Computed values

## ZrHf2S4Te2 [C2/m], sheet, 1 layer thick
r²SCAN+D3(BJ) results
hole mass (harmonic mean over directions): 0.249 m_e

## zinc-blende CdTe [F-43m], (110) surface, 9.1 Å film
DFT (PBEsol) results
electron affinity: 3.87 eV
lab value: CdTe (F-43m): electron affinity 4.28 eV

## trigonal Te [P3121], (0001) surface, 6.0 Å film
HSE03 results
calculated smallest direct gap: 1.343 eV
lab value: bulk Te (P3121): band gap 0.34 eV (298 K)

## Sn2SSe3 [P-3m1], sheet, 2 layers
RPBE+D3 results
calculated band gap: 0.79 eV

## GaScN2 [P3m1]
DFT (PBEsol) results
formation energy: -1.12 eV per atom

## BiCu [P6_3/mmc], Bi-site Mg, 1/16 substitution
DFT (PBEsol) results
lattice constant a: 4.333 Å
lattice constant c: 5.059 Å
mean distance from the doped site to its 6 nearest neighbours: 2.790 Å
change in volume per atom: -1.132 %

## W3MoSSe7 [P3m1], neutral W vacancy (site 1 of 3), 36-atom cell, from the pure elements
PBE+D3(BJ) results
formation energy: 4.87 eV

## Ti6C5N [C2/m], (010) slab, film thickness 4.5 Å
PET-OMAD-S (machine-learned potential) results
surface energy: 4.15 J/m²

## BiIn, (100) film, approx. thickness 12 Å, As instead of the outermost Bi
DFT (PBE) results
remark: doubtful
density of states within about 0.2 eV of the Fermi level: 0.350 states/eV per atom

## Sb2SSeTe [R3m], sheet, 2 layers thick
PET-MAD-S 1.6+D3(BJ) (machine-learned potential) results
cleavage energy: 0.36 J/m²

## In2Al3GaN6 [P3m1]
DFT (PBE) results
lattice constant a: 3.281 Å
lattice constant c: 16.15 Å

## WTi2Ge6 [C222], (001) slab, film thickness 20.1 Å
DFT (PBEsol) results
surface energy: 1.68 J/m²